Task: estimate the vdW-DF3-opt2 result for orthorhombic GaAl2P3 (Imm2).
Answer: calculated band gap 1.57 eV

Q: What does M06-HF give for AgAlSiS4 (I-4) (-0.5% biaxial strain in the (001) plane)?
A: The calculated band gap is 8.98 eV.

Q: What does HISS+SOC give for InGaAsSb (P4mm)?
A: The calculated band gap is 0.00 eV.

Q: What does SCAN+rVV10 give for tetragonal Ba4H4At3Cl (I4mm)?
A: The calculated band gap is 3.28 eV.

Q: What does mTASK give for triclinic Ga4Se3S5 (P1) ((001) biaxial strain, ε = -1.2%)?
A: The calculated band gap is 2.15 eV.

Q: What does optB86b-vdW give for tetragonal ScZrSi2As2 (P4mm)?
A: The calculated band gap is 0.00 eV.

Q: What does r²SCAN+SOC give for tetragonal Mo8Pd (I4/mmm)?
A: The calculated band gap is 0.00 eV.

Q: What does HSE06 give for Cd3In2GaAs3S3 (Cm)?
A: The calculated band gap is 1.04 eV.

Task: estimate the r2SCAN result for rhombohedral MgGeN2 (R-3m) (uniaxial strain ε = -0.5% along [11-20]).
Answer: calculated band gap 2.98 eV
Experiment gives MgGeN2 (Pna21) a band gap of 4.28 eV (film, optical transmittance).

Q: What does r2SCAN give for alpha-V2O5 (Pmmn) (+3% biaxial strain in the (100) plane, other dimensions held)?
A: The calculated band gap is 2.29 eV.
Experiment gives V2O5 (Pmmn) a band gap of 2.17 eV (n-type, bulk oxide).

Task: estimate the PBEsol result for hexagonal Nb2BSb (P63/mmc).
Answer: calculated band gap 0.00 eV

Q: What does HSE06 give for orthorhombic Ta2O5 (Cmmm)?
A: The calculated band gap is 3.63 eV.
Experiment gives Ta2O5 (phase not stated) a band gap of 4.0 eV.

Q: What does HSE06 give for rhombohedral CdCN2 (R-3m)?
A: The calculated band gap is 3.65 eV.

Task: estimate the LDA result for hexagonal SrAgSi (P63/mmc).
Answer: calculated band gap 0.00 eV

Q: What does HSE06 give for orthorhombic Hf2Ti2CN3 (Pmmm)?
A: The calculated band gap is 0.00 eV.

Q: What does PBEsol give for tetragonal TaIrRhZn (I-4m2) (uniaxial strain ε = +0.75% along [001])?
A: The calculated band gap is 0.00 eV.